- Al3Cu4GaY2 in P-4m2, #115, Si_Ga, 1 in 4: DFT (r2SCAN) substitution energy -0.14 eV
- CrO4W in Cmmm, #65, Sb_W, 1 in 4: DFT (r2SCAN) (remark: not the ground state; doubtful: the cells may differ in a second way, such as a distortion that only some of them made, so their differences needn't come from the stated change) substitution energy 2.06 eV
- CaSe4Y2 in Imma, #74, Cl_Se (4-fold site), 1 in 32: DFT (PBEsol) (remark: doubtful) substitution energy -0.76 eV
- OPdSc3 in Cmcm, #63, N_O, 1 in 6: hybrid DFT (HSE06) substitution energy 2.18 eV
- GeSb2Sc2Te7 in P-3m1, #164, Se_Te (next to 3 Sc), 1 in 21: rVV10 substitution energy -0.68 eV
- AuPd2Sn in P4/mmm, #123, neutral V_Pd (next to 4 Au, 4 Pd and 4 Sn), 32-atom cell: DFT (PBEsol) density of states within about 0.4 eV of the Fermi level 0.488 states/eV per atom
- Ir2Ni in I4/mmm, #139, (101) facet, 10.4 Å film: DFT (r2SCAN) density of states within about 0.2 eV of the Fermi level 1.284 states/eV per atom
- N2TiZr2 in C2/m, #12: HISS calculated band gap 0.00 eV
- Cr4Mo in I4/m, #87, (110) facet, 9.1 Å film: MACE-MPA-0 (machine-learned potential) surface energy 3.42 J/m²
- Cd3KLiO4 in Cm, #8, Hg_Cd (site 2 of 3), 16.7% Hg: HSEsol+SOC calculated widest gap near the Fermi level 1.913 eV, calculated gap between filled and empty levels 1.913 eV
- Al4FeLa in Pmma, #51: SevenNet-l3i5 (machine-learned potential) shear modulus (Hill average) 38.93 GPa, Young's modulus (Hill average) 101.5 GPa, Poisson's ratio (Hill average) 0.304, longitudinal speed of sound in a polycrystal 5.472 km/s, transverse speed of sound in a polycrystal 2.905 km/s, elastic Debye temperature 367.7 K
- HfMoO4 in I41/amd, #141, neutral Mo_Hf, 24-atom cell, from the pure elements: DFT (r2SCAN) (remark: doubtful) formation energy 5.17 eV
- As2MgPd4 in P1, #1, neutral V_As (site 4 of 4), 28-atom cell, from the pure elements: vdW-DF3-opt1 (remark: doubtful: it includes the strain energy of another functional's geometry) formation energy 1.16 eV
- Ba2RuO2Se2 in C2/m, (010) surface, 8.0 Å film: DFT (PBEsol) magnetic moment 0.29 μB per atom
- Hf2NiPtSi2 in R3m, #160, (11-20) facet, 8.3 Å film: DFT (r2SCAN) surface energy 2.31 J/m²
- InNbO4 in C2/m: DFT (r2SCAN) formation energy -2.47 eV per atom
- MgAg2Zn in Fm-3m, Li substituting for Mg, 1 in 8: DFT-LDA density of states within about 0.4 eV of the Fermi level 0.273 states/eV per atom
- GaIn2Mg6 in P-62m, #189, (10-10) facet, 6.9 Å film: DFT (r2SCAN) work function 3.99 eV
- In2Se2Te6Zn5 in Cm, #8: hybrid DFT (HSE06) volume 29.9 Å³ per atom
- Sr2Ca4La in P3m1, (11-20) surface, 5.8 Å film: MACE-MPA-0 (machine-learned potential) surface energy 0.41 J/m²
- rock-salt magnesium selenide in Fm-3m, #225, Bi_Se, 1 in 27: DFT (r2SCAN) calculated widest gap near the Fermi level 1.324 eV, calculated gap between filled and empty levels 0.000 eV; vs experiment: undoped MgSe (zincblende, F-43m): band gap 4.0 eV
- tantalum diselenide, Cl_Se in a sheet, 1 in 24: DFT (r2SCAN) work function 5.47 eV
- GeNi2Y, thin film exposing the (10-10) face, about 10 Å thick (on the ordered crystal's own axes), with Co for the outermost Ni: DFT (r2SCAN) density of states within about 0.2 eV of the Fermi level 0.714 states/eV per atom, spin polarisation near the Fermi level -14.79 %, largest spin moment on one atom 1.753 μB
- NaAuO2 in P21/m, K substituting for Na, 1 in 8: revTPSS calculated widest gap near the Fermi level 1.316 eV, calculated gap between filled and empty levels 1.316 eV
- AuMg6Pt5 in P2/m, #10, Ca_Mg (next to 2 Au, 4 Mg and 6 Pt), 1 in 12: hybrid DFT (HSE06) density of states within about 0.4 eV of the Fermi level 0.209 states/eV per atom
- Sn2Te5 in C2/m, #12, (100) facet, 17.5 Å film: SevenNet-l3i5 (machine-learned potential) surface energy 0.11 J/m²
- BiSeSn in P3m1, #156, 2D form, 1 layer: DFT-LDA (remark: doubtful) work function 3.74 eV
- Hf3N6Sc2Y in C2/m, #12, (010) facet, 9.6 Å film: DFT (PBEsol) work function 2.85 eV
- NbSnTi2 in P4/mmm, #123, Mo_Ti, 1 in 16: DFT (PBEsol) substitution energy 0.58 eV
- AuIrRhZn3Zr3 in P3, #143: DFT (r2SCAN) lattice constant a 7.299 Å, lattice constant c 3.364 Å
- HfS6TaZr in Cm, #8, 2D form, 2 layers: rev-vdW-DF2 cleavage energy 0.37 J/m²
- Bi3InSe6 in Cm, #8: r2SCAN0 calculated widest gap near the Fermi level 1.442 eV, calculated gap between filled and empty levels 1.442 eV; vs experiment: Bi1.5In0.5Se3 (alloy, R-3m): band gap 0.6 eV (film, optical)